DFT results

Task: estimate the DFT-PBEsol result for Pd2TiCa (space group P4/mmm, tetragonal) (at the lattice parameters of CaTiNi2) (remark: doubtful).
Answer: mean Fermi velocity 2.907 10⁵ m/s

Q: What does DFT-r2SCAN give for Sc2LaS3 (space group P-3m1, trigonal)?
A: The phonon-limited resistivity at 300 K is 28.3 μΩ cm.

Q: What does DFT-HSE06 give for Tl2GeCl5Br (space group I4mm, tetragonal)?
A: The energy of formation is -0.97 eV/atom.

Task: estimate the DFT-r2SCAN result for Mn (space group Fm-3m, cubic).
Answer: theoretical band gap 0.00 eV
Experiment gives Mn (P4132) a band gap of 0 eV (a metal, no gap).